DFT results

tetragonal AlN [P4_2/mnm, #136] by MACE-MPA-0 (machine-learned potential) => volume 11 Å³/atom [lab value: AlN (P63mc): volume = 10.43 Å³/atom (diffraction)]
cubic VPt [Pm-3m, #221], in the unit cell of VRu by r2SCAN (remark: doubtful) => density of states within about 0.2 eV of the Fermi level 1.262 states/eV per atom, mean Fermi velocity 3.511 10⁵ m/s, spin polarisation near the Fermi level 42.18 %
tetragonal Sr2Pd [I4/mmm, #139] by SevenNet-l3i5 (machine-learned potential) => shear modulus (Hill average) 11.47 GPa, Young's modulus (Hill average) 30.25 GPa, elastic constant C11 50.20 GPa, elastic constant C12 12.52 GPa, elastic constant C13 16.69 GPa, elastic constant C33 59.25 GPa
KRb2P [Fm-3m] by PBEsol => electron effective mass 0.14 m_e
rhombohedral Ba3LaY3O9 [R3, #146] by r2SCAN => formation energy -3.4 eV/atom
trigonal Cd2ZnTe3 [P3m1, #156], (0001) plane strained biaxially by -0.5% by PBEsol => lowest optical phonon at the zone centre (negative if imaginary) 26.65 cm⁻¹
trigonal BaLuO6Br [P312, #149], at 6 GPa by HSE03 => calculated band gap 2.8 eV
LaY5Cl6 [Cm] by rVV10 => bulk modulus 28 GPa
monoclinic GaAl4BAs6 [Cm, #8] by LDA (remark: doubtful: it includes the strain energy of another functional's geometry) => formation energy -0.3 eV/atom
rhombohedral ordered In0.4Ga0.6Sb [R3m, #160] by PBEsol => formation energy -0.1 eV/atom
LaTiPt2Zn [I-4m2] by HSE06 => bulk modulus 121 GPa
brookite (TiO2), +1.6% axial strain in the [001] direction by r2SCAN => energy relative to the unstrained cell 1.809 meV/atom, uniaxial stress, positive in tension 3.436 GPa